Simulation summary

compound  symmetry  system  method  remark  result  observed
Tb₂Ba₃P₄S₁₆  #60  at the r²SCAN equilibrium geometry  G0W0 from r2SCAN  4f levels left out  computed minimum direct energy gap 4.13 eV  -
chalcopyrite CdGeP₂  -  at the r²SCAN equilibrium geometry  G0W0 from HSE06  -  computed minimum direct energy gap 1.82 eV  band gap = 1.8 eV (chalcopyrite, 298 K)
B33 PtHf  -  -  revPBE+D3  -  V/N 18.2 Å³ per atom  PtHf (Pm-3m): volume = 16.85 Å³/atom (diffraction)
ZnIn2Te4  I-4  -  vdW-DF-cx  -  computed minimum direct energy gap 0.84 eV  smallest direct gap = 1.87 eV (reflectivity)
Pb2MnO4  P-421c  -  B3LYP  in its own antiferromagnetic order  magnetic moment 0.00 Bohr magnetons per atom  -
MnP-type NiSi  Pnma  -  PET-OMATPES (a learned potential that was trained on r2SCAN), at its own relaxed structure and not DFT's  -  formation energy per atom -0.47 eV per atom  formation enthalpy = -89.6 kJ/mol (298 K)
Cr₂S₃O₁₂  #148  -  BEEF-vdW  in its own antiferromagnetic order  magnetic moment 0.00 Bohr magnetons per atom  -
Er₂Ba₃P₄S₁₆  #60  -  vdW-DF-cx  -  formation energy per atom -1.25 eV per atom  -
AlNb₄C₃ MAX phase  -  -  rev-vdW-DF2  -  compression modulus 221 GPa  -
Mn₂SiO₄ olivine  -  -  r2SCANh  -  shear modulus of a randomly oriented polycrystal 53.8 GPa; isotropic modulus of elasticity E 142 GPa; aggregate Poisson's ratio 0.321; c11 168 GPa; c12 95.3 GPa; c13 89.1 GPa  shear modulus = 54 GPa (olivine, single crystal, 298 K, isotropic average), Poisson's ratio = 0.314 (olivine, single crystal, 298 K, Hill average of single-crystal constants, resonance)
Nb  -  -  OFR2  -  magnetic moment 0.00 Bohr magnetons per atom  -
P-phase NaNbO3  Pbcm  -  rev-vdW-DF2  -  a 5.511 Å; b-axis length 5.565 Å; lattice constant c 15.607 Å  a = 3.915 Å (perovskite, on the paper's own axes)
Hg₃AsS₄Cl  #186  -  PBE  -  formation energy per atom -0.25 eV per atom  -
terbium indium oxide (TbInO₃)  #185  -  LAK  -  V/N 14.5 Å³ per atom  volume = 14.14 Å³/atom (273 K, diffraction)
CdNa₂Ge₂Se₆  #9  -  HSE06  -  computed minimum direct energy gap 2.47 eV  -
rock-salt CaTe  -  -  PBEsol  -  compression modulus 40 GPa  bulk modulus = 41.8 GPa (high-pressure X-ray diffraction)
orthorhombic LaInO3  Pnma  on the r2SCAN structure  G0W0 from HSE06  -  computed minimum direct energy gap 5.13 eV  -
tetradymite-type Sb2Te2Se  R-3m  -  BEEF-vdW  -  P-wave velocity 2.33 km/s; transverse sound velocity vt 1.44 km/s; Debye temperature (ΘD) 129 K  -
SrSn2Se4  Fdd2  -  r2SCAN0  it relaxed far from the starting structure  computed minimum direct energy gap 2.94 eV  -
NiO  Fm-3m  -  HSE06+D3  D3 may have made this false  transverse optical phonon frequency at the Γ point 396 cm-1  zone-centre TO phonon = 400 cm⁻¹ (298 K, green NiO, infrared)
PbCl2-type ThS₂  -  -  RPBE  -  a 7.323 Å; b-axis length 4.354 Å; lattice constant c 8.708 Å  a = 7.263, b = 4.267, c = 8.617 Å (diffraction, on the paper's own axes)
gallium arsenide (GaAs)  -  -  r2SCAN+D4  -  shear modulus of a randomly oriented polycrystal 48.4 GPa; isotropic modulus of elasticity E 120 GPa; aggregate Poisson's ratio 0.234; c11 120 GPa; c12 52.5 GPa; c13 52.5 GPa  shear modulus = 48.8 GPa (zincblende, isotropic polycrystal average), Young's modulus = 119 GPa (single crystal), Poisson's ratio = 0.24, C11 = 118.1 GPa (zincblende, single crystal, pure), C12 = 53.8 GPa (zincblende, 300 K, recommended value)
Ag  -  -  LDA  -  P-wave velocity 4.13 km/s; transverse sound velocity vt 1.85 km/s; Debye temperature (ΘD) 244 K  longitudinal speed of sound = 3600 m/s (typical value), transverse speed of sound = 1.6 km/s (isotropic), Debye temperature = 215 K (fcc, 298 K)
orthorhombic TaBiO₄  -  -  r2SCAN+D4  -  formation energy per atom -2.47 eV per atom  -
rock-salt YbTe  -  -  r2SCAN  -  c33 110 GPa; c44 22.1 GPa; c66 22.1 GPa  -
barium indium oxide (BaIn₂O₄)  #14  -  revPBE  -  formation energy per atom -1.71 eV per atom  -
Li2O  Fm-3m  -  r2SCAN+D3  -  V/N 7.7 Å³ per atom  volume = 8.22 Å³/atom (diffraction)
CoBr2  P-3m1  -  optB88-vdW  -  computed band gap Eg 0.36 eV  CoBr2 (P-3m1): band gap = 3.0 eV (film, 1 layer, scanning tunnelling spectroscopy)
chernovite-(Y) (YAsO₄)  -  -  RPBE  -  formation energy per atom -2.21 eV per atom  -
iron bromide (FeBr₂)  #164  r2SCAN+U+rVV10 relaxed structure  r2SCAN+U+rVV10 with independent particles and G0W0's gap  at long wavelengths  RI 2.16; linear birefringence 0.118  -
wolframite WNiO₄  -  -  PBE  -  highest phonon frequency as q → 0 including the nonanalytic term 817 cm-1  -
Na2IrO3  C2/m  -  PBE0  -  computed band gap Eg 1.84 eV  band gap = 0.34 eV (monoclinic layered honeycomb, single crystal, 130 K, angle-integrated photoemission with in-situ potassium deposition)